Calculated properties

- Zn2AsP (P212121): r²SCAN+rVV10 K0 82 GPa
- tetragonal Mg2ZnN2 (I4/mmm, No. 139): DFT-PBEsol ΔEf -0.56 eV atom⁻¹
- rhombohedral KHf4N5 (R-3m, No. 166), spin-orbit: if heavy: the bands' velocities (r²SCAN, with PBEsol's spin-orbit correction) ħω_p (r2SCAN, incl. any SOC correction) 3.27 eV
- Y4Zn3Ga (R-3m): DFT-r2SCAN V/N 22.7 Å³ per atom
- cubic copper monotelluride (Fm-3m, No. 225): G0W0@r²SCAN hot-electron lifetime at 2 eV (G0W0) 14.2 fs, inelastic mean free path (IMFP) of 2 eV electrons from G₀W₀ 15.7 nm, inelastic mean free path (IMFP) of 5 eV electrons from G₀W₀ 3.1 nm, inelastic lifetime τ of 2 eV holes in the G0W0 approximation 5.6 fs, inelastic mean free path (IMFP) of 2 eV holes from G₀W₀ 2.6 nm
- Ca2Ga3Si3O12F (P21/m): r²SCAN, averaged at 300 K, over all directions average hole effective mass 5.60 mₑ
- MnPdO4 (P2/m): r²SCAN+U shear elastic modulus 116 GPa, elastic modulus 296 GPa
- Cs2KCrF6 (Fm-3m): r²SCAN, at 300 K with vibrations r2SCAN volume at room temperature including vibrational effects 18.64 Å³ per atom [experimental value: volume = 18.25 Å³/atom (diffraction)]